Within hybrid DFT (HSE06), zincblende strontium oxide (F-43m) is found to have a computed smallest direct gap of 4.757 eV. As measured, SrO (NaCl structure, Fm-3m) has a smallest direct gap of 5.79 eV (2 K, at X). KNa2CuO2 (I4/mmm) was studied in SOGGA, where its computed smallest direct gap equals 2.044 eV. LuNbO4 (lutetium niobate) (F-43m) was studied in DFT (PBEsol), where its computed smallest direct gap equals 4.676 eV. Within r2SCAN+rVV10, AsF3 (arsenic trifluoride) (Pna2_1) (at a pressure of 4.5 GPa) is found to have a computed smallest direct gap of 5.613 eV. Within DD-RSH-CAM, Y2Ge2O7 (C2/m) (+2% biaxial strain in the (001) plane) is found to have a computed smallest direct gap of 7.761 eV. Within HSE12s, ordered Al0.5Ga0.5As0.5Sb0.5 (R3m) is found to have a computed smallest direct gap of 0.227 eV. Within hybrid DFT (HSE06), BeO2 (beryllium peroxide) (Pa-3) (+2% (001) biaxial strain) is found to have a computed smallest direct gap of 6.655 eV. Within DFT (PBEsol), Mg2SiO4 (magnesium orthosilicate) (P-3m1) (+0.5% (0001) biaxial strain) is found to have a computed smallest direct gap of 4.640 eV. Measurements on unstrained Mg2SiO4 (forsterite, Pnma) find a band gap of 8.4 eV (single crystal). LiO (lithium peroxide) (P4_2/mnm) was studied in hybrid DFT (HSE06), where its computed smallest direct gap equals 5.817 eV. In experiments on LiO (P63/mmc), the optical gap is 3.0 eV (powder, 295 K, UV/Vis diffuse reflectance). K3As (P63/mmc) was studied in HSE06@PBE, where its computed smallest direct gap equals 0.842 eV. CdHg2SSe2 (Cmc2_1) was studied in DFT (r2SCAN) (remark: doubtful: the gap is so narrow that the bands may be crossed or inverted), where its computed smallest direct gap equals 0.107 eV. Within mBEEF, Zr2Pt2GaSb (I-42d) is found to have a computed smallest direct gap of 1.214 eV. ordered Cd0.25Zn0.75Se0.75Te0.25 (Cm) (-3% strain applied along the [001] axis) was studied in DFT (r2SCAN), where its computed smallest direct gap equals 0.957 eV. Within r2SCAN+rVV10, HgZn3S4 (R3m) is found to have a computed smallest direct gap of 1.234 eV. Within hybrid DFT (HSE06), ordered Ba0.8Ca0.2Te (R-3m) is found to have a computed smallest direct gap of 2.779 eV. Within DFT (r2SCAN), AgLi2PS4 (I-42m) (+2.25% shear deformation between [100] and [001]) is found to have a computed smallest direct gap of 2.991 eV. Within WC, spinel magnesium indium selenide is found to have a computed smallest direct gap of 0.763 eV. Within DFT (PBEsol), Ag3Cl6CuNa2 (C2) is found to have a computed smallest direct gap of 1.035 eV. Within vdW-DF3-opt1, F5GeIn (C2/c) (with the lattice vectors of GeBiF5) is found to have a computed smallest direct gap of 3.195 eV. stibnite-type bismuth sulfide (+3.6% shear deformation between [010] and [100]) was studied in TPSS, where its computed smallest direct gap equals 1.557 eV. Measurements on Bi2S3 (Pnma) find a smallest direct gap of 1.7 eV (electrodeposited film). Within DD-PBE0, AsGaO2S (P4mm) is found to have a computed smallest direct gap of 2.656 eV. Within hybrid DFT (HSE06), Li2TlAsS4 (I-42m) is found to have a computed smallest direct gap of 2.371 eV. Within hybrid DFT (HSE06), ordered Sc0.25In0.5Al0.25N (I-4) is found to have a computed smallest direct gap of 3.073 eV. TeS2 (R-3m) was studied in HLE17, where its computed smallest direct gap equals 0.995 eV. Within PBEsol0, tetragonal strontium titanate (under uniaxial strain of +2% in the [100] direction, other dimensions fixed) is found to have a computed smallest direct gap of 3.942 eV. When unstrained SrTiO3 (perovskite, I4/mcm) is measured, the band gap is 3.26 eV (single crystal, 3 K, optical absorption). BaHgP2Sr (Cmc2_1) was studied in hybrid DFT (HSE06), where its computed smallest direct gap equals 1.039 eV. Within hybrid DFT (HSE06), SrSnSe2 (R-3m) is found to have a computed smallest direct gap of 1.582 eV. Cd4S3SeTe2Zn2 (C2) was studied in DFT (r2SCAN), where its computed smallest direct gap equals 1.059 eV. Ga2N4SiZn (I-42m) was studied in M06, where its computed smallest direct gap equals 4.626 eV. Within DSH, CaO7Sn2Zr (C2) (with the lattice vectors of CaZrTi2O7) is found to have a computed smallest direct gap of 6.298 eV. Cd2HfO4 (C2/m) was studied in DD-RSH-CAM, where its computed smallest direct gap equals 4.334 eV. Ag3LiSe4Zr (P-43m) was studied in DFT (PBEsol), where its computed smallest direct gap equals 1.468 eV.